Calculated properties

- Ga2GeS (space group I-42d, #122): r2SCANh mean atomic volume 22 Å^3/atom
- Zn16Si16Sb31P (space group C2, #5): HSEsol mean atomic volume 26 Å^3/atom
- orthorhombic Cr7C3: PBEsol mean atomic volume 9 Å^3/atom; vs experiment: volume 9.63 Å³/atom (diffraction)
- WN2 (space group Fd-3m, #227): r²SCAN mean atomic volume 26 Å^3/atom; vs experiment: WN2 (R-3m): volume 13.18 Å³/atom (diffraction)
- Sr24W7MoO48 (space group P-1, #2): r2SCANh mean atomic volume 14 Å^3/atom
- Rb2TeSe4 (space group C2/m, #12): r2SCAN+rVV10 mean atomic volume 32 Å^3/atom
- Sc5GeTe4 (space group I4/m, #87): r²SCAN mean atomic volume 25 Å^3/atom
- KAu2Cd4 (space group P42/mnm, #136): PBEsol mean atomic volume 23 Å^3/atom